First-principles data

BaNd2Ti3O10 (No. 11)
functional: r²SCANh
remark: it relaxed far from the starting structure
optical permittivity ε_opt: 4.60

hexagonal La2O3 (P-3m1)
functional: revTPSS
effective isotropic shear modulus μ: 44.1 GPa
aggregate Young's modulus: 118 GPa
Poisson's ratio (polycrystalline average): 0.334
C11: 209 GPa
C12: 124 GPa
C13: 83.6 GPa

EuCd2P2 (No. 164)
functional: PBE+D3
unit cell dimension a: 4.296 Å
unit cell dimension c: 6.947 Å
experimental value: a = 4.325, c = 7.177 Å (trigonal CaAl2Si2-type, 298 K, XRD)

zircon-type TmPO4
functional: PBE0
remark: without LO-TO splitting
top zone-centre optical mode: 1083 1/cm
experimental value: highest zone-centre phonon = 1061 cm⁻¹ (295 K, micro-Raman)

clausthalite (PbSe)
functional: revPBE
remark: too near zero to be told from an imaginary frequency
TO phonon wavenumber at the Brillouin zone centre: 6.59 1/cm
experimental value: zone-centre TO phonon = 44 cm⁻¹ (300 K)

D022 VAl3
functional: r²SCAN+rVV10
heat of formation: -0.33 eV per atom
experimental value: formation enthalpy = -111 kJ/mol (at 298 K, by calorimetry)

KV2O4(IO3)3 (No. 46), at the r²SCAN equilibrium geometry
functional: DD-r²SCANH with spin-orbit coupling
calculated smallest valence-to-conduction band separation at the same k-point: 3.43 eV

β-Bi2Mo2O9
functional: r²SCAN+D4
unit cell dimension a: 11.850 Å
cell parameter along the b axis: 10.831 Å
unit cell dimension c: 16.798 Å
lattice angle β: 134.50 degrees

LaAu (No. 62)
functional: DFT-PBEsol
unit cell dimension a: 7.518 Å
cell parameter along the b axis: 4.803 Å
unit cell dimension c: 5.861 Å
experimental value: a = 7.605 Å (single crystal, 295 K, single-crystal X-ray diffraction, on the paper's own axes)

CsLaP4O12 (No. 4)
functional: revTPSS
unit cell dimension a: 7.291 Å
cell parameter along the b axis: 9.381 Å
unit cell dimension c: 8.957 Å
lattice angle β: 99.35 degrees

K2Au2SnS4 (No. 2)
functional: r²SCAN+D4
V/N: 26.8 Å^3/atom
experimental value: volume = 26.85 Å³/atom (diffraction)

BaV2O6·H2O (No. 19)
functional: LAK
unit cell dimension a: 7.438 Å
cell parameter along the b axis: 9.037 Å
unit cell dimension c: 9.784 Å

BaYb2CuO5 (No. 62)
functional: DFT-HSE06
Yb spin magnetic moment ms: 0.98 μB
Cu spin magnetic moment ms: 0.71 μB

spinel ZnCr2S4 (No. 227)
functional: HSEsol
calculated electronic band gap: 1.49 eV

CdI2-type CoI2, structure optimized with r2SCAN+rVV10+U
functional: DFT-HSE06
calculated smallest valence-to-conduction band separation at the same k-point: 2.71 eV

LiClO4 (No. 62)
functional: B3LYP
calculated smallest valence-to-conduction band separation at the same k-point: 8.38 eV

KAg2SbS3 (P-1)
functional: DFT-r2SCAN
unit cell dimension a: 6.792 Å
cell parameter along the b axis: 9.429 Å
unit cell dimension c: 10.981 Å
interaxial angle alpha: 91.10 degrees
lattice angle β: 92.99 degrees
γ: 90.33 degrees

CsGeB3O7 (No. 33), at the r²SCAN equilibrium geometry
functional: B3LYP
calculated smallest valence-to-conduction band separation at the same k-point: 6.97 eV
experimental value: band gap = 5.76 eV

zinc-blende BN
functional: PBE+D3
optical permittivity ε_opt: 4.60
experimental value: electronic permittivity = 4.5 (zincblende)

D03 Fe3Ga (Fm-3m)
functional: r²SCAN+D4
heat of formation: -0.07 eV per atom

MgO (No. 225)
functional: r²SCAN+D4
incompressibility: 169 GPa
experimental value: bulk modulus = 162 GPa (periclase, 298 K)

lacunar spinel GaMo4S8 (No. 216)
functional: AM05
unit cell dimension a: 9.674 Å
experimental value: a = 9.74 Å (diffraction)

Li2WO3(TeO3) (P21/c)
functional: HSEsol
heat of formation: -1.92 eV per atom

ilmenite-type MgTiO3
functional: rev-vdW-DF2
remark: without LO-TO splitting
top zone-centre optical mode: 697 1/cm
experimental value: highest zone-centre phonon = 714 cm⁻¹ (powder, 293 K, Raman spectroscopy)

marokite (CaMn2O4)
functional: HSE06+D3
Mn spin magnetic moment ms: 3.25 μB
experimental value: ordered moment = 3.6 μB (orthorhombic, for Mn, 4.2 K)

antifluorite Na2S
functional: r²SCAN+rVV10
V/N: 22.7 Å^3/atom
experimental value: volume = 23.39 Å³/atom (diffraction)

cerussite (PbCO3) (Pnma)
functional: BEEF-vdW
V/N: 14.4 Å^3/atom
experimental value: volume = 13.50 Å³/atom (diffraction)

cubic Sc2O3
functional: DFT (LDA)
remark: of the electrons alone, at long wavelengths
optical index n: 2.16
n_max − n_min: 0.000
experimental value: refractive index = 1.88 (at 550 nm)

D03 Fe3Si
functional: optB88-vdW
Fe spin magnetic moment ms: 2.51 μB
experimental value: ordered moment = 2.4 μB (for Fe)

aragonite CaCO3 (Pnma)
functional: revPBE+D3
optical permittivity ε_opt: 2.87
experimental value: CaCO3 (calcite, R-3c): electronic permittivity = 2.182 (along c, extrapolated from visible refractive index, refractive index dispersion)

In(OH)3 (R-3), on the r2SCAN structure
functional: DD-r²SCANH with spin-orbit coupling
calculated smallest valence-to-conduction band separation at the same k-point: 6.61 eV
experimental value: In(OH)3 (Im-3): band gap = 5.15 eV

L12 TaRh3 (No. 221)
functional: revPBE
heat of formation: -0.60 eV per atom